Computed values

We ran DFT-r2SCAN on Ba4Fe3TiO12 in P3m1 and found that its volume is 14 Å³ per atom. We ran r2SCAN+U on Mn$_5$O$_6$ in C2/m, monoclinic and found that its volume is 11 Å³ per atom. We ran DFT-r2SCAN on CeIrGe in Pnma, orthorhombic and found that its volume is 20 Å³ per atom. In experiments on it, the volume is 19.52 Å³/atom (diffraction). We ran r2SCAN+rVV10 on Be$_2$As$_2$O$_7$ in Cmmm, orthorhombic and found that its volume is 9 Å³ per atom. We ran DFT-r2SCAN on BaLuCuS$_3$ in Cmcm, orthorhombic and found that its volume is 22 Å³ per atom. We ran DFT-HSE06 on LiFeF$_4$ in Cmmm, orthorhombic and found that its volume is 11 Å³ per atom. We ran r2SCAN+rVV10 on Li$_3$AgGe in P-6m2, hexagonal and found that its volume is 16 Å³ per atom. When TaMnCo$_2$B$_6$ in Amm2, orthorhombic (non-spin-polarized) is calculated with DFT-r2SCAN, the volume is 8 Å³ per atom.